First-principles data

We ran HSE06@PBE on B3 zinc monoxide (under 9 GPa pressure) and found that its calculated minimum direct energy gap is 2.591 eV. Measurements on ZnO (zinc blende, F-43m) at ambient pressure find a band gap of 3.27 eV.
When NaSnAs (space group P6_3mc, No. 186) is calculated with SCAN, the calculated minimum direct energy gap is 0.820 eV. Experimentally, it has a smallest direct gap of 0.76 eV (powder, diffuse reflectance).
We ran HSE06@PBE on hexagonal InGaO3 (space group P63/mmc) (at 9 GPa) and found that its calculated minimum direct energy gap is 3.784 eV. Measurements on InGaO3 (β-Ga2O3 type, C2/m) at ambient pressure find a band gap of 3.3 eV (approximate).
When CdTe (cadmium(II) telluride) (under 1.5 GPa pressure) is calculated with DFT (r2SCAN), the calculated minimum direct energy gap is 1.268 eV. In experiments on CdTe (F-43m) at ambient pressure, the band gap is 1.44 eV (298 K).
We ran GW (G₀W₀@PBEsol) on cubic zinc monosulfide (uniaxial strain ε = -1.6% along [111]) and found that its calculated minimum direct energy gap is 3.326 eV. Experimentally, unstrained ZnS (sphalerite, F-43m) has a band gap of 3.54 eV (298 K).
When AlAs (aluminium arsenide) (under 0.5 GPa pressure) is calculated with hybrid DFT (HSE06), the calculated minimum direct energy gap is 2.925 eV. Measurements on AlAs (zincblende, F-43m) at ambient pressure find a smallest direct gap of 3.14 eV (300 K, transmission).
When zinc-blende SiGe (space group F-43m) (-2.4% biaxial strain in the (001) plane, other dimensions held) is calculated with DFT (r2SCAN), the calculated minimum direct energy gap is 2.604 eV.
When Al2S3 (dialuminum trisulfide) (space group Cc, No. 9) is calculated with GLLB-SC, the calculated minimum direct energy gap is 5.287 eV. Experimentally, Al2S3 (α, P61) has a band gap of 4.1 eV (300 K).
We ran DFT-LDA on Nowotny–Juza lithium zinc nitride (+3% biaxial strain in (111), no Poisson relaxation) and found that its calculated minimum direct energy gap is 0.637 eV. In experiments on unstrained LiZnN (F-43m), the band gap is 1.98 eV (photoacoustic spectroscopy).
When beta-trilithium antimonide is calculated with HSE06@PBE, the calculated minimum direct energy gap is 3.199 eV. When Li3Sb (Fm-3m) is measured, the smallest direct gap is 3.1 eV (film, optical).
We ran GW (G₀W₀@PBE) on zinc-blende boron monophosphide (under 3 GPa pressure) and found that its calculated minimum direct energy gap is 4.304 eV. In the lab, BP (F-43m) shows a smallest direct gap of 4.25 eV (film, photo- and electroreflectance).
We ran GW (G₀W₀@PBE) on K2S (space group Fm-3m) (at 4 GPa) and found that its calculated minimum direct energy gap is 4.963 eV.